First-principles data

We ran HSEsol on trigonal Hg6S3SeTe2 in P3m1, #156 (keeping the Cd6S3SeTe2 lattice) and found that its calculated energy gap is 0.0 eV. When tetragonal LaBiAl2O6 in P42/mcm, #132 is calculated with rev-vdW-DF2 (remark: doubtful: the pseudopotential, basis or grid may have caused an error), the calculated energy gap is 2.8 eV. We ran mBJ on Ge3Hf3N8 in Imm2 and found that its calculated energy gap is 1.8 eV. We ran HSE06@PBE on monoclinic In2GeSiO7 in Pm, #6 (keeping the Y2GeSiO7 lattice) and found that its calculated energy gap is 2.9 eV. We ran HSE06@PBE on MgZnO2 in P3m1 and found that its calculated energy gap is 3.3 eV. As measured, Mg0.5Zn0.5O (alloy) has a band gap of 4.5 eV (film). We ran GLLB-SC on trigonal AlGaSb2 in P3m1, #156 and found that its calculated energy gap is 0.6 eV. We ran B3LYP on rhombohedral Sb2Se3 in R-3m (remark: doubtful: the step to a band edge, which was taken from another method's bands, may not hold here) and found that its calculated energy gap is 0.0 eV. In the lab, Sb2Se3 (phase not stated) shows a band gap of 1.2 eV (direct, approximate value). We ran GW (G₀W₀@PBE) on orthorhombic hafnium orthosilicate in Cmmm, #65 and found that its calculated energy gap is 3.7 eV. When HfSiO4 (amorphous) is measured, the band gap is 6.0 eV. We ran GW (G₀W₀@PBE) on cubic strontium titanium oxide in Pm-3m, #221 ((001)-plane biaxial strain: -3%) and found that its calculated energy gap is 3.2 eV. Experiment gives unstrained SrTiO3 (Pm-3m) a band gap of 3.2 eV (powder, photoelectrochemical photocurrent spectrum). We ran hybrid DFT (HSE06) on triclinic AgGaSSe in P1, #1 (ordered P1 structure with 67% unlike-atom pairs) and found that its calculated energy gap is 1.6 eV. In experiments on AgGaSSe (alloy, I-42d), the band gap is 2.33 eV (nanostructure, UV-vis absorption edge extrapolation). When trigonal YAl3N4 in P3m1, #156 is calculated with DFT (LDA), the calculated energy gap is 2.3 eV. We ran hybrid DFT (HSE06) on cubic Rb3PBr6 in Fm-3m, #225 (1 GPa) and found that its calculated energy gap is 3.3 eV.